## tetragonal MgNiN (P4/mmm)
DFT-r2SCAN results
lowest zone-centre optic mode frequency (negative when imaginary): 212.9 cm-1

## Ba2Cu2Te2Se (C2/m)
PET-OMat-S (machine-learned potential) results
volume per atom: 34 Å3/atom

## Ta5CN4 (R-3m)
MACE-MPA-0 (machine-learned potential) results
E$_f$: -0.9 eV/atom

## KYO2 (P63/mmc)
SevenNet-l3i5 (machine-learned potential) results
volume per atom: 17 Å3/atom

## tetragonal Fe$_2$Ru$_9$Pd (P4/mmm)
PET-OMat-S (machine-learned potential) results
single-crystal elastic constant C44: 199.4 GPa
Poisson's ratio (Voigt–Reuss–Hill average): 0.226
polycrystalline longitudinal elastic wave velocity v$_l$: 6.173 km s⁻¹
aggregate shear-wave velocity V$_S$: 3.674 km s⁻¹
Θ$_D$ (elastic): 509.6 K

## tetragonal Mn$_2$RuAuSb$_2$ (P$\bar{4}$m2)
DFT-r2SCAN results
volume per atom: 20 Å3/atom

## monoclinic C$_{11}$H$_7$N (P2$_1$), ε$_{biax}$ = +1.5% in the (001) plane
rVV10 results
volume per atom: 10 Å3/atom
lab value: unstrained C11H7N (P21): volume 10.20 Å³/atom (100 K, diffraction)

## SrGaSiH (P3m1), +2.4% biaxial strain in the (10-10) plane
DFT-HSE06 results
remark: without LO-TO splitting
highest Γ-point phonon frequency: 1121 cm-1

## trigonal PbNi$_2$F$_6$ (P$\bar{3}$1m)
r2SCAN+rVV10 results
theoretical bandgap: 3.0 eV

## triclinic C$_6$H$_8$B$_2$O$_4$ (P$\bar{1}$)
rVV10 results
theoretical minimum direct band gap: 3.269 eV

## LiSbS2 (Pnma)
r2SCAN+D3(BJ) results
remark: doubtful: two programs disagree under rev-vdW-DF2
volume per atom: 22 Å3/atom

## CoNiP (P4/nmm), +3% biaxial strain in the (100) plane
MACE-MPA-0 (machine-learned potential) results
E(ε) − E(0): 14.25 meV/atom
direction-averaged in-plane stress σ$_{ip}$ (positive for tension): 6.510 GPa